DFT results

Within hybrid DFT (HSE06), M-type yttrium tantalate (under 1.5 GPa) is found to have a maximum distance from O to its first-shell neighbors of 1.941 Å and a change in cell volume of -0.900 %.

Cs2MnCl4Br2 (I4/mmm) was studied in DFT (r2SCAN), where its net magnetic moment μ equals 0.33 Bohr magnetons per atom.

Within evGW0@PBEsol, Cs5AuO2Te (P4/mmm) is found to have a calculated band-gap energy of 2.38 eV.

ordered Sn0.5Ge0.25Si0.25 (P-6m2) was studied in DFT (r2SCAN), where its a-axis length equals 4.281 Å, its lattice parameter c equals 14.09 Å, its D_calc equals 5.022 g cm⁻³ and its mean NN distance equals 2.567 Å.

Ti2ZrS4Se2 (P3m1) was studied in DFT-LDA, where its N(E) within ~0.2 eV of E_F equals 0.264 states/eV per atom.

Hf3TaN4 (Pmm2) was studied in DFT-LDA, where its N(E) within ~0.2 eV of E_F equals 0.321 states/eV per atom.

Ag2VPO6 (C2/m) (under biaxial strain of -2% in the (010) plane) was studied in DFT (PBEsol) (remark: without LO-TO splitting), where its highest optical phonon frequency at Γ equals 1048 cm⁻¹.

Ga4PAsSb2 (I-4) was studied in DFT (r2SCAN), where its directionally averaged hole effective mass (harmonic mean) equals 0.131 m_e.

Within DFT (r2SCAN), Cr6AlGe (chromium aluminum germanide) (Pm-3) (remark: without LO-TO splitting) is found to have a highest optical phonon frequency at Γ of 428 cm⁻¹.

K3F2Br (Immm) was studied in hybrid DFT (HSE06), where its B_0 equals 21 GPa.

r-BN (R3m) was studied in mTASK, where its calculated band-gap energy equals 6.10 eV. Experiment gives it an optical gap of 5.95 eV (3-layer polytype, 8 K, micro-photoluminescence).

Li2ZnGeTe4 (I-42m) was studied in DFT (r2SCAN) (remark: without LO-TO splitting), where its highest optical phonon frequency at Γ equals 342 cm⁻¹.

CuCd2InSe4 (copper cadmium indium selenide) (Cm) (under biaxial strain of -1% in the (010) plane) was studied in SOGGA11-X, where its calculated lowest direct band-gap energy E_dir equals 2.450 eV. In experiments on unstrained CuCd2InSe4 (alloy, F-43m), the band gap is 1.05 eV.

Within MS-PBEl, the Nb-Pt compound Nb5Pt (C2/m) is found to have a N(E) within ~0.2 eV of E_F of 0.777 states/eV per atom.

Within DFT (PBEsol), Li4OBr2 (I4/mmm) ([110] axis strained uniaxially by +2.25%) is found to have a min. optical phonon freq. at Γ (imag. as negative) of 82.21 cm⁻¹.

rutile tin dioxide (P42/mnm) (under biaxial strain of -3.6% in the (100) plane) was studied in DFT (r2SCAN), where its min. optical phonon freq. at Γ (imag. as negative) equals 136.2 cm⁻¹.

Within DFT-LDA, zinc-blende cobalt mononitride ([110] axis strained uniaxially by -4.5%) is found to have a calculated band-gap energy of 0.00 eV.

Within DFT (PBEsol), AgBS2 (I-42d) is found to have a calculated band-gap energy of 1.80 eV.

TiSi2C3 (P63mc) (+3% uniaxial deformation along [0001], cell otherwise fixed) was studied in hybrid DFT (HSE06), where its calculated band-gap energy equals 1.61 eV.

Bi4O4TeS (Cmmm) was studied in r²SCAN+rVV10, where its calculated lowest direct band-gap energy E_dir equals 1.522 eV.

Zr4GaN3 (Pm-3m) was studied in DFT (PBEsol), where its min. optical phonon freq. at Γ (imag. as negative) equals 117.2 cm⁻¹.

Within PET-OMat-S (machine-learned potential), BePbZn2S4 (beryllium lead zinc sulfide) (I-42m) (remark: without LO-TO splitting) is found to have a highest optical phonon frequency at Γ of 496 cm⁻¹.

ordered PtS0.5Se1.5 (Cm) was studied in DFT-LDA, where its N(E) within ~0.2 eV of E_F equals 0.141 states/eV per atom.

Within DFT (PBEsol), PbZn3Te4 (lead zinc telluride) (P-43m) is found to have a volume per atom of 32.1 Å³ per atom.